{"compound": "hexagonal TiMo2ReSe8", "space_group": "P-6m2, #187", "method": "rev-vdW-DF2", "ΔEf [eV per atom]": -0.61}
{"compound": "cubic MgO", "space_group": "Fm-3m, #225", "system": "+0.75% uniaxial strain along [110]", "method": "PW91", "directionally averaged hole effective mass (harmonic mean) [m_0]": 0.857, "strain energy [meV atom⁻¹]": 0.518, "uniaxial tensile stress (negative in compression) [GPa]": 2.195}
{"compound": "orthorhombic WP", "system": "+1% uniaxial strain along [100]", "method": "LDA (VWN)", "calculated band-gap energy [eV]": 0.00, "experiment": "unstrained WP (B31, Pnma): band gap 0 eV (a metal, no gap)"}
{"compound": "tetragonal CuSn2ZnO4", "space_group": "P4mm, #99", "method": "PBE+D3(BJ)", "crystallographic density Dx [g/cm³]": 6.177, "average nearest-neighbor distance [Å]": 2.054, "unit cell dimension a [Å]": 3.846, "lattice parameter c [Å]": 7.822, "⟨d⟩ from the Cu site to its 4 NNs [Å]": 1.953}
{"compound": "orthorhombic Ag4Ga7Al", "space_group": "Amm2, #38", "method": "WC", "mean atomic volume [Å3/atom]": 19.2}
{"compound": "monoclinic YLuTa2O8", "space_group": "P2, #3", "system": "+2.4% biaxial strain in the (010) plane, other dimensions held", "method": "HSE06@PBE", "calculated band-gap energy [eV]": 5.99}
{"compound": "BiGaS3", "space_group": "P21/m", "method": "GGA-PBEsol", "crystallographic density Dx [g/cm³]": 4.850, "average nearest-neighbor distance [Å]": 2.404, "unit cell dimension a [Å]": 5.519, "lattice constant b [Å]": 3.871, "lattice parameter c [Å]": 12.14, "conventional unit cell angle β [°]": 98.12}
{"compound": "rhombohedral GaSnS2", "space_group": "R-3m, #166", "system": "at 7.5 GPa", "method": "GGA-PBE", "mean atomic volume [Å3/atom]": 19.4}
{"compound": "LaCu2In", "space_group": "Fm-3m", "system": "-3% uniaxial strain along [111]", "method": "GGA-PBEsol", "mean atomic volume [Å3/atom]": 19.3, "experiment": "unstrained LaCu2In (Fm-3m): volume 20.04 Å³/atom (diffraction)"}
{"compound": "orthorhombic AgCuIn", "space_group": "Imma, #74", "method": "GGA-PBEsol", "mean atomic volume [Å3/atom]": 16.9}
{"compound": "Cs2AgTiF6", "space_group": "Fm-3m", "method": "r2SCAN+rVV10", "magnetic moment per atom [μ_B/atom]": 0.10}
{"compound": "Sn2ZrS6", "space_group": "P-3m1", "method": "r2SCAN+D3(BJ)", "remark": "doubtful", "mean atomic volume [Å3/atom]": 22.8}
{"compound": "tetragonal Sr2RuTiO6", "space_group": "P4/mmm, #123", "system": "+1.6% biaxial strain in the (001) plane", "method": "GGA-PBE", "calculated band-gap energy [eV]": 0.00}
{"compound": "SnSe2O6", "space_group": "Pa-3", "system": "+1.5% uniaxial strain along [001], other dimensions held", "method": "GGA-PBEsol", "strain energy [meV atom⁻¹]": 0.368, "uniaxial tensile stress (negative in compression) [GPa]": 0.695}
{"compound": "HCoSe2", "space_group": "Cmcm", "method": "DFT-LDA", "mean atomic volume [Å3/atom]": 15.8}
{"compound": "orthorhombic MoCrO4", "space_group": "Cmm2, #35", "method": "GGA-PBE", "N(E) within ~0.4 eV of EF [states/eV per atom]": 0.283, "largest local magnetic moment (spin contribution) [μB]": 2.537}
{"compound": "cubic RbCdF3", "space_group": "Pm-3m, #221", "method": "GGA-PBE", "ΔEf [eV per atom]": -2.44}
{"compound": "layered hexagonal ScN", "method": "DFT-LDA", "calculated band-gap energy [eV]": 0.25, "experiment": "ScN (Fm-3m): band gap 0.9 eV"}
{"compound": "tetragonal CaSe2", "space_group": "I4/mmm, #139", "system": "+3% uniaxial strain along [001]", "method": "PBE+D3(BJ)", "mean atomic volume [Å3/atom]": 25.9}
{"compound": "rhombohedral Ga5P2As3", "space_group": "R3m, #160", "method": "GGA-PBE", "me* [m_0]": 0.05}
{"compound": "orthorhombic HfZrTi2O8", "space_group": "Pmmm, #47", "method": "HSE06+D3(BJ)", "calculated band-gap energy [eV]": 3.33}
{"compound": "tetragonal Fe6PtNi", "space_group": "P4/mmm, #123", "method": "GGA-PBEsol", "ΔEf [eV per atom]": 0.01}
{"compound": "cubic In2O", "space_group": "Pn-3m, #224", "method": "WC", "N(E) within ~0.2 eV of EF [states/eV per atom]": 0.545}
{"compound": "CdHgMg2Se4", "space_group": "Pmm2", "method": "RPBE", "mean atomic volume [Å3/atom]": 29.6}
{"compound": "rutile-type CaBr2", "system": "+1% uniaxial strain along [110]", "method": "GGA-PBE", "directionally averaged hole effective mass (harmonic mean) [m_0]": 1.794, "strain energy [meV atom⁻¹]": 0.371, "uniaxial tensile stress (negative in compression) [GPa]": 0.410}
{"compound": "As2Te2S", "space_group": "R3m", "method": "DFT-LDA", "calculated lowest direct bandgap [eV]": 0.326}
{"compound": "rhombohedral KLaO2", "space_group": "R-3m, #166", "method": "GGA-PBE", "me* [m_0]": 0.84}
{"compound": "monoclinic Ba3Pb3Nb4S16", "space_group": "C2/m, #12", "method": "DFT-LDA", "remark": "doubtful: it includes the strain energy of another functional's geometry", "ΔEf [eV per atom]": -1.12}
{"compound": "orthorhombic MnS2", "space_group": "Pnnm, #58", "system": "-1.5% uniaxial strain along [100]", "method": "GGA-PBEsol", "N(E) within ~0.2 eV of EF [states/eV per atom]": 0.283, "largest local magnetic moment (spin contribution) [μB]": 1.062, "strain energy [meV atom⁻¹]": 2.477, "uniaxial tensile stress (negative in compression) [GPa]": -3.865, "experiment": "unstrained MnS2 (pyrite, Pa-3): ordered moment 5 μB (for Mn)"}
{"compound": "monoclinic SbGaSe2Te", "space_group": "C2/m, #12", "system": "+3% biaxial strain in the (100) plane", "method": "DFT-LDA", "calculated band-gap energy [eV]": 0.00}
{"compound": "Sr2RuZrO6", "space_group": "I4/m", "method": "MACE-MPA-0 (machine-learned potential)", "mean atomic volume [Å3/atom]": 13.5}
{"compound": "trigonal Sn3SeTe2", "space_group": "P-3m1, #164", "method": "r²SCAN", "calculated band-gap energy [eV]": 0.00}